DFT results

In the lab, Ca2Mn3O8 (C2/m) shows a volume of 11.53 Å³/atom (diffraction). PBE predicts that Ca2Mn3O8 (space group C2/m) has an average volume per atom of 11.7 Å^3/atom. Experiment gives Li3P (P63/mmc) a volume of 14.63 Å³/atom (167 K, diffraction). r²SCAN predicts that Li$_3$P (lithium phosphide) (space group No. 225) has an average volume per atom of 13.0 Å^3/atom. r²SCAN+U gives O$_4$VYb$_2$ (space group No. 61) an average volume per atom of 12.4 Å^3/atom. PBE predicts that BeCs$_2$S$_4$Si (space group No. 5) has an average volume per atom of 30.1 Å^3/atom. r²SCAN+U gives Hg2MnTeO6 (space group R-3) an average volume per atom of 12.5 Å^3/atom. r²SCAN predicts that Ag$_6$Ba$_2$K (space group No. 191) has an average volume per atom of 29.7 Å^3/atom. PBE gives PbSiF$_6$ (lead fluorosilicate) (space group No. 149) an average volume per atom of 15.5 Å^3/atom. PBE predicts that Sr2Fe2N3 (space group C2/c) has an average volume per atom of 17.1 Å^3/atom. r²SCAN predicts that Ge$_3$Sb$_3$TiV$_2$ (space group No. 129) has an average volume per atom of 17.8 Å^3/atom. Experiment gives VO2 (P21/c) a volume of 9.79 Å³/atom (diffraction). r²SCAN+U+rVV10 gives vanadium dioxide(M1) (space group No. 14) an average volume per atom of 9.8 Å^3/atom. Experiment gives AlMoO7V (Pnma) a volume of 13.99 Å³/atom (293 K, diffraction). r²SCAN gives AlMoO$_7$V (space group No. 62) an average volume per atom of 14.0 Å^3/atom. r²SCAN predicts that GaHf$_2$V$_3$ (space group No. 194) has an average volume per atom of 16.7 Å^3/atom. r²SCAN gives MgC$_2$ (magnesium acetylide) (space group No. 15) an average volume per atom of 16.0 Å^3/atom. PBEsol predicts that Cu$_2$NaP (space group No. 12) has an average volume per atom of 17.0 Å^3/atom. r²SCAN+U gives CeYb3ThO5 (space group R3m) an average volume per atom of 15.0 Å^3/atom. PBE gives CdCs$_2$Te$_2$ (space group No. 72) an average volume per atom of 47.5 Å^3/atom. r²SCAN+U+rVV10 predicts that Ni(OH)3 (space group C2) has an average volume per atom of 7.3 Å^3/atom. r²SCAN+rVV10 gives IIrSe (space group No. 62) an average volume per atom of 24.9 Å^3/atom. PBE predicts that CoMnNaO$_4$ (space group No. 74) has an average volume per atom of 10.6 Å^3/atom. PBE gives Ag$_2$BaSe$_2$ (space group No. 164) an average volume per atom of 27.1 Å^3/atom. r²SCAN+U gives Ba$_2$HfMoO$_6$ (space group No. 123) an average volume per atom of 14.1 Å^3/atom. r²SCAN+rVV10 gives orthorhombic Na2CoO3 (space group Cmc21, orthorhombic) an average volume per atom of 13.8 Å^3/atom. In experiments on LiMnBO3 (P-6), the volume is 10.11 Å³/atom (diffraction). PBEsol predicts that hexagonal lithium manganese borate has an average volume per atom of 9.8 Å^3/atom. r²SCAN+U gives Na$_2$NiO$_4$Tc (space group No. 13) an average volume per atom of 10.7 Å^3/atom.